With r²SCAN+rVV10, we obtain for InSbSe3 (space group R-3, rhombohedral) a K0 of 58 GPa.

Calculations on TaBiO4 (space group C2/c, monoclinic) with HSE06 yield a volume per atom of 14 A^3/atom. Experiment gives TaBiO4 (Pnna) a volume of 13.72 Å³/atom (diffraction).

Calculations on Cu2C3S3 (space group P-1, triclinic) with HSE06 yield a calculated energy band gap of 0.0 eV.

With r²SCAN+rVV10, we obtain for CuAg2SbSe4 (space group I-42m, tetragonal) a K0 of 57 GPa.

With r²SCAN+rVV10, we obtain for Co3LaKGe3 (space group P4/nmm, tetragonal) a K0 of 47 GPa.

Calculations on MoNb5C6 (space group Pmma, orthorhombic) with r2SCAN yield a K0 of 316 GPa.

Calculations on CoGe (space group Pnma, orthorhombic) with HSE06 yield a calculated energy band gap of 1.1 eV. In the lab, CoGe (P213) shows a band gap of 0 eV (metallic, no gap).

Calculations on GeSi2O6 (space group C2, monoclinic) with r2SCAN yield a formation energy per atom of -2.6 eV per atom.

With r2SCAN, we obtain for RuNiCaB2 (space group I-4m2, tetragonal) a volume per atom of 14 A^3/atom.

With r2SCAN, we obtain for Tl2MgO4 (space group P4122) a formation energy per atom of -1.4 eV per atom.

Calculations on Cd2Au3Ca (space group P6_3/mmc, hexagonal) with r2SCAN yield a K0 of 77 GPa.

Calculations on Mn4SiSe8 (space group F-43m) with r2SCAN yield a largest atomic magnetic moment of 3.87 μ_B, a net magnetization of 0.65 T, an abs(P(EF)) of 90 % and a FM stabilisation energy against the most favourable competing order of 32.9 meV per magnetic atom.